compound & symmetry & measured & functional & bulk modulus K [GPa] \\
\hline
Ba2TeBr2 & P-3m1 & - & r2SCAN+rVV10 & 30 \\
SrBeF4 & P2_1/c & - & r2SCAN+rVV10 & 62 \\
olivine-type Mn2SiS4 & Pnma & - & r2SCAN & 61 \\
BiInSe & Pnma & - & r2SCAN+rVV10 & 29 \\
TiPN3 & C2/c & - & r2SCAN & 233 \\
RbY(SeO3)2 & Pnma & - & r2SCAN & 29 \\
LaGe & Cmcm & - & r2SCAN & 65 \\
ruarsite (RuAsS) & P21/c & - & r2SCAN+rVV10 & 171 \\
Fe3Pt & Fm-3m & - & r2SCAN & 199 \\
ScHf4N5 & R-3m & - & r2SCAN & 267 \\
Fe8Co2Si & C2/m & - & r2SCAN & 190 \\
ScMn2Pd9 & P4/mmm & - & r2SCAN & 161 \\
ordered InSb0.5P0.5 & I-42d & - & r2SCAN & 54 \\
HfSBr & Pmmn & - & r2SCAN+rVV10 & 39 \\
Y3Te2S & P-3m1 & - & r2SCAN+rVV10 & 75 \\
MgBr2 & P-3m1 & - & r2SCAN+U & 14 \\
Hf4ZrN4 & I4/m & - & r2SCAN & 238 \\
ordered Ga0.75Al0.25Se & P6_3mc & - & r2SCAN+rVV10 & 32 \\
YZr3Ir2 & Fd-3m & - & r2SCAN & 111 \\
LiZrSb & P4/nmm & - & r2SCAN+D4 & 76 \\
ilmenite-type ZnSiO3 & R-3 & bulk modulus = 216 GPa (powder, static compression to 12 GPa) & r2SCAN & 215 \\
VOs & Pm-3m & - & r2SCAN & 295 \\
FeAlO3 & R-3 & - & r2SCAN+U & 233 \\
TiCrC2 & R-3m & - & PBEsol & 311 \\